First-principles data

When MoCrS4 (P-6m2) (-1.2% biaxial strain in the (0001) plane) is calculated with SevenNet-0+D3(BJ) (machine-learned potential), the atomic volume is 16.1 Å^3/atom. When rhombohedral BiO6Sr2Ta (No. 148) is calculated with GGA-PBEsol, the softest optical mode frequency at q = 0 (negative if unstable) is 46.66 cm^-1, the orientationally averaged electronic relative permittivity ε_r,∞ is 5.533, the orientationally averaged refractive index in the long-wavelength limit is 2.352 and the optical birefringence (extraordinary minus ordinary) is -0.040. We ran PBEsol+U on Fe2PO5 (Imma) and found that its magnetic moment is 0.00 μ_B/atom. When a two-dimensional crystal of Mo3Nb2S12V (biaxial in-plane strain ε = -1.5%) is calculated with GFN1-xTB (tight binding), the N(E) within ~0.2 eV of E_F is 0.771 states/eV per atom, the E_strained − E_unstrained is 3.575 meV per atom and the mean in-plane 2D stress (positive = tensile) is -1.412 N/m. When MoSeTe (P-6m2) is calculated with DFT-LDA (remark: doubtful: the gap is so narrow that the bands may be inverted), the CBM effective mass is 0.64 m0. When hexagonal PPbSr (No. 187) is calculated with GGA-PBE, the formation energy from the elements is -0.44 eV per atom. We ran AM05 on trigonal La2O6ScY (No. 156) and found that its hole conductivity effective mass (directional harmonic mean) is 3.950 m0. We ran rVV10 on monoclinic Cd3O8Sn5 (No. 8) (-1.2% isotropic strain within the (001) plane) and found that its atomic volume is 18.3 Å^3/atom. We ran MACE-MPA-0 (machine-learned potential) on monoclinic HfO4W (No. 7) and found that its Hill shear modulus is 64.54 GPa, its Young's modulus (Voigt–Reuss–Hill average) is 173.6 GPa, its Voigt-Reuss-Hill Poisson ratio ν_VRH is 0.345, its longitudinal sound velocity v_l (polycrystalline) is 5.207 km/s, its transverse sound velocity v_t of the polycrystalline aggregate is 2.534 km/s and its elastic Debye temperature θ_D is 372.9 K. When hexagonal Br6CeLa (No. 174) is calculated with PBE+D3, the magnetic moment is 0.12 μ_B/atom. We ran GGA-PBEsol on trigonal Bi2Pd (No. 157) and found that its atomic volume is 25.1 Å^3/atom. When Bi2Pd (I4/mmm) is measured, the volume is 24.46 Å³/atom (diffraction). When a two-dimensional crystal of S2Te2VW (biaxial in-plane strain ε = +1.5%) is calculated with GGA-PBEsol, the N(E) within ~0.2 eV of E_F is 0.562 states/eV per atom, the largest atomic spin magnetic moment is 0.001 Bohr magnetons, the E_strained − E_unstrained is 5.009 meV per atom and the mean in-plane 2D stress (positive = tensile) is 1.789 N/m.